## AgPS₃ in No. 12
HSE06+D3 results
V/N: 20.1 Å^3/atom
experimental value: volume = 21.13 Å³/atom (diffraction)

## Li₂ThP₂ in No. 164
HSE06+D3 results
V/N: 19.4 Å^3/atom

## GaSn₂TaO₆ in No. 146
r2SCAN+rVV10 results
V/N: 15.7 Å^3/atom

## ZrSnTe in No. 129
DFT (r2SCAN) results
V/N: 24.6 Å^3/atom

## K2Y2As2O in I4/mmm
DFT (r2SCAN) results
V/N: 26.3 Å^3/atom

## PbHf2N3 in P-3m1
r2SCAN+rVV10 results
V/N: 14.4 Å^3/atom

## RbAgF6 in R-3
DFT (r2SCAN) results
V/N: 15.6 Å^3/atom

## Zn2AlSbN4 in Pc
DFT (r2SCAN) results
V/N: 12.2 Å^3/atom

## CsRh₂Cd₄ in No. 123
DFT (r2SCAN) results
V/N: 27.6 Å^3/atom

## HgAlCl₄ in No. 2
r2SCAN+D4 results
V/N: 27.2 Å^3/atom

## TaO₂(OH) in No. 46
r2SCAN+D4 results
V/N: 12.1 Å^3/atom

## Li2O2 in C2/m
DFT (r2SCAN) results
V/N: 8.8 Å^3/atom
experimental value: Li2O2 (P63/mmc): volume = 8.47 Å³/atom (diffraction)

## Mg2AsN3 in Cmc21
hybrid DFT (HSE06) results
V/N: 11.9 Å^3/atom

## RaW₃P₃ in No. 176
DFT (r2SCAN) results
V/N: 22.5 Å^3/atom

## o-CsCu₅S₃
r2SCAN+rVV10 results
V/N: 18.2 Å^3/atom
experimental value: volume = 18.95 Å³/atom (diffraction)

## CuCd₄PS₃ in No. 156
hybrid DFT (HSE06) results
V/N: 23.4 Å^3/atom